First-principles data

According to r²SCAN+D4+SOC, monoclinic HgCdSr4As4 [Cm, no. 8] (remark: doubtful: it includes the strain energy of another functional's geometry) has a heat of formation of -1.11 eV per atom. At the r²SCAN level, tetragonal K2RbCsS2 [P4mm, no. 99] shows an orientationally averaged electronic relative permittivity εr,∞ of 3.267, a long-wavelength refractive index n∞ averaged over polarisation directions of 1.808 and a double refraction (ne − no) of 0.040. According to HSE12s, Ta3Sn [Pm-3n] (-1.2% biaxial strain in the (001) plane) has an average volume per atom of 18.2 Å³/atom. When unstrained Ta3Sn (Pm-3n) is measured, the volume is 18.36 Å³/atom (diffraction). At the GGA-PBEsol level, Y2SiMoO8 [I-4] shows an electron effective mass m* of 2.46 mₑ. At the SevenNet-0 (machine-learned potential) level, orthorhombic Co2Sc3Hf [Fmm2, no. 42] shows a GH of 5.27 GPa, a modulus of elasticity (Hill average) of 15.45 GPa, an isotropic Poisson ratio (VRH) of 0.465, a longitudinal sound velocity vl (polycrystalline) of 3.523 km s⁻¹, a polycrystalline transverse sound velocity of 0.904 km s⁻¹ and a θD from the mean sound velocity of 116.2 K. At the r²SCAN level, trigonal Mn3Mg3Se4Te2 [P3m1, no. 156] (remark: not the ground state; without LO-TO splitting) shows an ω_max(Γ) of 308 cm^-1. According to HSE, WRu5Al4 [P4/mmm] has a density of states within about 0.2 eV of the Fermi energy of 0.464 states/eV per atom. At the rVV10 level, trigonal Sn3TeSe5 [P3m1, no. 156] shows a lowest q = 0 optical phonon frequency ν_opt (minus sign if imaginary) of 17.99 cm^-1. According to GGA-PBEsol, rhombohedral ZnCdLi2As2 [R3m, no. 160] (at the lattice parameters of Li2CdZnP2) has a computed minimum vertical band gap of 0.589 eV. According to MACE-MPA-0 (machine-learned potential), tetragonal ZnNi4La2Ge3 [P-4m2, no. 115] (remark: without LO-TO splitting) has an ω_max(Γ) of 198 cm^-1. At the PET-MAD-S 1.6 (machine-learned potential) level, tetragonal Ga2MgSiN4 [I-42m, no. 121] (+1.5% biaxial strain parallel to (001)) shows an average volume per atom of 11.1 Å³/atom. At the HSE12s+SOC level, tetragonal In4CuNi [P4/mmm, no. 123] (at the lattice parameters of NiAgIn4) shows a computed electronic band gap of 0.00 eV.